Calculated properties

DFT (LDA) run on ordered Na2Mg0.5Cd0.5 (space group I422) finished: theoretical band gap = 0.00 eV
BLYP run on HfGeSi2O8 (space group I-4m2), -0.8% biaxial strain in the (001) plane finished: theoretical band gap = 1.09 eV
DFT-PBEsol run on Ta2NS (space group Amm2), -1.2% uniaxial strain along [010] finished: density of states within about 0.4 eV of the Fermi level = 0.430 states/eV per atom, energy relative to the unstrained cell = 1.420 meV/atom, uniaxial stress, positive in tension = -2.674 GPa
LAK run on Sn3PO4F3 (space group R3) (remark: doubtful) finished: hole mass (harmonic mean over directions) = 4.692 m_e
DFT (LDA) run on Mo3Ir (space group Pm-3n), +1.5% biaxial strain in the (110) plane, other dimensions held finished: density of states within about 0.2 eV of the Fermi level = 1.273 states/eV per atom
optB88-vdW run on Mg2Pb3Se5 (space group I4/mmm), +1.6% uniaxial strain along [100], other dimensions held finished: mean electron mass = 0.22 electron masses
DFT-r2SCAN run on barium scandium niobium oxide Ba2ScNbO6 (space group P4/mmm), -3% biaxial strain in the (001) plane finished: theoretical band gap = 0.83 eV
EAM (force field) run on Ru finished: lowest optical phonon at the zone centre (negative if imaginary) = 159.4 cm⁻¹
DFT (LDA) run on tungsten nitride WN (space group P63/mmc) finished: volume = 10.0 Å³ per atom [experimental value: WN (P-6m2): volume 10.23 Å³/atom (diffraction)]
HSE06@PBE run on ZrGe2S2O4 (space group P1) finished: theoretical band gap = 3.66 eV
RPBE run on cobalt hafnium vanadium silicide Co4HfVSi4 (space group Cmmm) finished: density of states within about 0.2 eV of the Fermi level = 0.643 states/eV per atom, spin polarisation near the Fermi level = 20.42 %, largest spin moment on one atom = 1.729 μB
DFT-r2SCAN run on Pt (space group Fm-3m) finished: bulk modulus = 274 GPa [experimental value: bulk modulus 278.3 GPa (298 K, isothermal)]